Calculated properties

1. FePtNi10 (C2/m): HSE06 computed bandgap 0.00 eV
2. BaCl6LaNa (P3, No. 143), in the unit cell of NaBaLaBr6: HSE06 computed bandgap 5.98 eV
3. Ca3O8V2 (C2/m, No. 12): r2SCAN computed bandgap 3.88 eV [measured: Ca3O8V2 (R3c): band gap = 3.55 eV (powder, UV-vis diffuse reflectance)]
4. AuInSe2 (C2): GW (G0W0 from HSE06) computed bandgap 1.77 eV
5. Si3Sn (P3m1, No. 156), -2% strain applied along the [0001] axis: evGW@r²SCAN computed bandgap 0.62 eV
6. Te (P3_121, No. 152): HSE03 computed bandgap 0.73 eV [measured: band gap = 0.33 eV (hexagonal)]
7. Au2HPS4 (P1, No. 1): SOGGA11-X computed bandgap 4.88 eV
8. Ag3Te2 (P4mm, No. 99): HSEsol+SOC computed bandgap 0.00 eV